First-principles data

At the r2SCAN meta-GGA level, Mg₅RhPd₅Bi in Pmmm shows a formation energy per atom of -0.58 eV/atom. At the HSE06 hybrid DFT level, ZnIr2S4 in Pnma shows a calculated band gap of 1.17 eV. According to r2SCAN meta-GGA, VFePt2 in P4/mmm has a magnetization M of 0.00 μB/atom. At the r2SCAN meta-GGA level, ScIn(PO₄)₂ in I4̄m2 shows a shallow-donor binding energy in the hydrogenic effective-mass approximation of 104.63 meV, a donor Bohr radius of 6.9 angstrom and a static relative permittivity ε_r screening a point charge of 10.1. At the r2SCAN meta-GGA level, Zn₂AuAlSe₄ in I4̄2m shows a ρ of 5.93 g/cm3 and a cohesive energy of 3.21 eV/atom. According to r2SCAN meta-GGA, BaIr₂O₆ in P2₁/m has a ρ of 7.88 g/cm3, a cohesive energy of 5.06 eV/atom and a total DOS at the Fermi energy of 0.304 per eV per atom. At the DFT (PBEsol) level, HfAu (001) in P4/nmm shows an electron work function of 4.81 eV. At the r2SCAN meta-GGA level, TaMo₃N₆ in P6₃/mcm shows a rigidity modulus of 178 GPa and a modulus of elasticity of 434 GPa. According to r2SCAN meta-GGA, Pd₄S in C2/m has a magnetization M of 0.00 μB/atom. According to r2SCAN meta-GGA, TaNbO5 in Pnma has a formation energy per atom of -2.95 eV/atom. At the r2SCAN+U level, Li₂ZnMo₂O₈ in R3 shows a ρ of 3.37 g/cm3 and an energy relative to the most stable decomposition products of 42 meV/atom. At the HSE06 hybrid DFT level, SrPd₃Ti₄O₁₂ in Im3̄ (elements: metals) shows a lowest E_f (antisite pair) of 1.62 eV. According to r2SCAN+rVV10, Cd4Te3Se in P-43m has an elongation of the equilibrium crystal shape of 1, a flatness of the Wulff polyhedron of 1, an area fraction of the dominant facet family in the Wulff shape of 93 %, an average surface energy of the equilibrium crystal shape of 0.39 J m⁻², a formation energy of a 5 nm nanoparticle of -0.454 eV/atom and a sphericity Ψ of the equilibrium particle shape of 0.92. According to r2SCAN meta-GGA, GaBAs₂ (102) in I4̄2d has a surface energy per unit area of 0.89 J m⁻². At the r2SCAN meta-GGA level, cubic HfV₂O₇ in Pa3̄ (element: O) shows an E_f(V_O) at the surface of 3.50 eV. At the r2SCAN meta-GGA level, Li₂GdHfNb₂₀O₃₂ in P1 shows a magnetization M of 0.00 μB/atom. According to r2SCAN meta-GGA, NbRh₃Pd₂ in P3̄m1 has a bulk modulus K of 235 GPa. At the r2SCAN meta-GGA level, the (311) surface of FePd6Cu in Fm-3m shows a surface energy per unit area of 1.76 J m⁻². According to r2SCAN meta-GGA, LaSi in Cmcm has a largest atomic magnetic moment of 0.16 μB, a magnetization of 0.00 T, an abs((N_↑ − N_↓)/(N_↑ + N_↓)) at E_F of 0.00 % and an energy gain of the FM state over the most stable alternative spin configuration of -14 meV per magnetic atom. According to HSE06 hybrid DFT, Ag₂S in Cmcm has a calculated direct band gap of 2.25 eV. In the lab, Ag2S (P21/c) shows a band gap of 1.0 eV (diffuse reflectance spectroscopy). According to r2SCAN+U, Na2FeAlO4 in Pc has a largest atomic magnetic moment of 3.80 μB, a magnetization of 0.00 T and an energy gain of the FM state over the most stable alternative spin configuration of -1 meV per magnetic atom. According to r2SCAN meta-GGA, a neutral N vacancy (V_N) in MgB₁₆N₁₆ in R3m (N-rich) has an E_f of 5.28 eV. At the DFT (PBEsol) level, La₂OsO₅ in I4/m shows a formation energy per atom of -2.65 eV/atom. At the r2SCAN meta-GGA level, Ba₅Mo₄O₁₅ in P3̄m1 shows a largest atomic magnetic moment of 0.77 μB, a magnetization of 0.00 T, an abs((N_↑ − N_↓)/(N_↑ + N_↓)) at E_F of 0.00 % and an energy gain of the FM state over the most stable alternative spin configuration of -41 meV per magnetic atom.